First-principles data

With PBEsol, we obtain for Ti3HfCN3 in R3m (+4.5% biaxial strain in (0001), no Poisson relaxation) a density of states within about 0.2 eV of the Fermi energy of 0.393 states/eV per atom, a strain energy per atom of 75.09 meV atom⁻¹ and a direction-averaged in-plane stress σ_ip (positive for tension) of 24.15 GPa.

With LDA, we obtain for MoVS4 in P-6m2 (+3% biaxial strain in (0001), no Poisson relaxation) a density of states within about 0.2 eV of the Fermi energy of 0.419 states/eV per atom, a degree of spin polarisation around E_F of -37.59 % and a maximum atom-resolved spin moment of 0.569 Bohr magnetons.

Calculations on PtMn3 in Pm-3m (on the lattice of PtNi3) with PBEsol (remark: doubtful) yield a density of states within about 0.2 eV of the Fermi energy of 1.226 states/eV per atom.

Calculations on CoNiSi4 in P4/mmm (-1.5% (001) biaxial strain) with PBEsol yield a density of states within about 0.2 eV of the Fermi energy of 0.186 states/eV per atom and a direction-averaged in-plane stress σ_ip (positive for tension) of -3.413 GPa.

Calculations on Zn4P2S in P4/mmm (constrained to the Zn4As2S lattice) with PBEsol (remark: doubtful) yield a density of states within about 0.2 eV of the Fermi energy of 0.330 states/eV per atom.

With r2SCAN+rVV10, we obtain for Ag3Sb in Pmm2 (-1% uniaxial strain along [001]) a density of states within about 0.2 eV of the Fermi energy of 0.271 states/eV per atom, a mean Fermi velocity ⟨v_F⟩ of 9.649 10⁵ m/s, a strain energy per atom of 0.292 meV atom⁻¹ and a σ (uniaxial, tension positive) of -0.442 GPa.

With LDA, we obtain for Pt2AgCu5 in Cmmm (+1.5% biaxial strain in the (010) plane) (remark: doubtful) a density of states within about 0.2 eV of the Fermi energy of 0.373 states/eV per atom.

With PBE, we obtain for rock-salt ZrN in Fm-3m a density of states within about 0.2 eV of the Fermi energy of 0.342 states/eV per atom and a relative energy E_rel (reference: P63/mmc structure) of -46.38 meV atom⁻¹.

With rev-vdW-DF2, we obtain for ordered TiSi0.5Ge0.5 in Pmmm (+0.5% (001) biaxial strain) a density of states within about 0.2 eV of the Fermi energy of 0.598 states/eV per atom, a strain energy per atom of 0.456 meV atom⁻¹ and a direction-averaged in-plane stress σ_ip (positive for tension) of 0.853 GPa.

Calculations on GaAlNAs in P-6m2 (constrained to the GaAlNP lattice) with r²SCAN (remark: doubtful) yield a density of states within about 0.2 eV of the Fermi energy of 0.059 states/eV per atom.

With LDA, we obtain for Ge3C in P3m1 a density of states within about 0.2 eV of the Fermi energy of 0.200 states/eV per atom and a mean Fermi velocity ⟨v_F⟩ of 4.494 10⁵ m/s.

Calculations on AgF in Pm-3m (-1% biaxial strain in the (001) plane) with SCAN (remark: doubtful) yield a density of states within about 0.2 eV of the Fermi energy of 0.058 states/eV per atom.

With r2SCAN+D4, we obtain for AgCu2Al3 in P2/m (applied [100]–[010] shear of +2.25%) a density of states within about 0.2 eV of the Fermi energy of 0.292 states/eV per atom.

Calculations on Ti3Co3Si2Ge in P-6 (-1% biaxial strain in the (0001) plane) with PBEsol yield a density of states within about 0.2 eV of the Fermi energy of 0.713 states/eV per atom, a strain energy per atom of 2.414 meV atom⁻¹ and a direction-averaged in-plane stress σ_ip (positive for tension) of -3.078 GPa.

With PBE, we obtain for Pt6GeSi2 in P-6 a density of states within about 0.2 eV of the Fermi energy of 0.207 states/eV per atom.

With PBE, we obtain for Co4InGa in P-6m2 a density of states within about 0.2 eV of the Fermi energy of 1.655 states/eV per atom, a degree of spin polarisation around E_F of -64.28 % and a maximum atom-resolved spin moment of 1.306 Bohr magnetons.

With PBE, we obtain for Ti2NBr in P-6m2 (+2% biaxial strain in (0001), no Poisson relaxation) a density of states within about 0.2 eV of the Fermi energy of 0.726 states/eV per atom, a mean Fermi velocity ⟨v_F⟩ of 2.726 10⁵ m/s, a strain energy per atom of 11.44 meV atom⁻¹ and a direction-averaged in-plane stress σ_ip (positive for tension) of 6.285 GPa.

Calculations on SnCdSeTe in R3m with LDA yield a density of states within about 0.2 eV of the Fermi energy of 0.187 states/eV per atom and a mean Fermi velocity ⟨v_F⟩ of 5.176 10⁵ m/s.

With AM05, we obtain for aluminum (under 1.5 GPa) a density of states within about 0.2 eV of the Fermi energy of 0.373 states/eV per atom and a mean Fermi velocity ⟨v_F⟩ of 14.74 10⁵ m/s.

Calculations on Nb2Ti2CN3 in Cmmm with revPBE yield a density of states within about 0.2 eV of the Fermi energy of 0.396 states/eV per atom.

With PBEsol, we obtain for HfNbCrN3 in P3m1 (+2% uniaxial strain along [0001]) a density of states within about 0.2 eV of the Fermi energy of 0.348 states/eV per atom, a degree of spin polarisation around E_F of -6.23 %, a maximum atom-resolved spin moment of 1.968 Bohr magnetons, a strain energy per atom of 3.590 meV atom⁻¹ and a σ (uniaxial, tension positive) of 6.025 GPa.

With AM05, we obtain for nickel monoaluminide in R-3m (CuPt-type before relaxation) a density of states within about 0.2 eV of the Fermi energy of 0.409 states/eV per atom, a mean Fermi velocity ⟨v_F⟩ of 6.088 10⁵ m/s, a G_H of 70.74 GPa, a modulus of elasticity (Hill average) of 184.8 GPa, a C11 of 252.8 GPa and a C12 of 107.5 GPa. Measurements on NiAl (Pm-3m) find a shear modulus of 76 GPa and a Young's modulus of 188 GPa (polycrystal, 298 K).

Calculations on IrInP in F-43m with r²SCAN yield a density of states within about 0.2 eV of the Fermi energy of 0.503 states/eV per atom and a mean Fermi velocity ⟨v_F⟩ of 5.896 10⁵ m/s.

Calculations on IrCoAl2 in P4/mmm (constrained to the IrRhAl2 lattice) with PBE yield a density of states within about 0.2 eV of the Fermi energy of 0.340 states/eV per atom, a mean Fermi velocity ⟨v_F⟩ of 3.940 10⁵ m/s, a degree of spin polarisation around E_F of 35.42 % and a maximum atom-resolved spin moment of 0.375 Bohr magnetons.

With PBE, we obtain for Cr2AlB2 MAB phase (remark: doubtful) a density of states within about 0.2 eV of the Fermi energy of 0.513 states/eV per atom.

With PBE+D3(BJ), we obtain for platinum diselenide in P-3m1 (constrained to the PtS2 lattice) a density of states within about 0.2 eV of the Fermi energy of 0.281 states/eV per atom, a mean Fermi velocity ⟨v_F⟩ of 5.347 10⁵ m/s, a G_H of 64.48 GPa, a modulus of elasticity (Hill average) of 169.1 GPa, a C11 of 273.7 GPa and a C12 of 117.4 GPa.

Calculations on VSiC2 in P3m1 with PBEsol yield a density of states within about 0.2 eV of the Fermi energy of 0.423 states/eV per atom.

Calculations on Si2GeSn in R3m (+1% uniaxial strain along [0001]) with PBEsol yield a density of states within about 0.2 eV of the Fermi energy of 0.067 states/eV per atom.

With r²SCAN, we obtain for Bi4Sb in I4/mmm a density of states within about 0.2 eV of the Fermi energy of 0.622 states/eV per atom.

With PW91, we obtain for Ti6BSi2 in P-62m a density of states within about 0.2 eV of the Fermi energy of 0.672 states/eV per atom.

Calculations on tungsten mononitride in Fm-3m with PBEsol yield a density of states within about 0.2 eV of the Fermi energy of 0.627 states/eV per atom and an E − E(WC-type) of 397.2 meV atom⁻¹.

Calculations on PdIrGe in P6_3/mmc (under 8 GPa) with SCAN yield a density of states within about 0.2 eV of the Fermi energy of 0.494 states/eV per atom.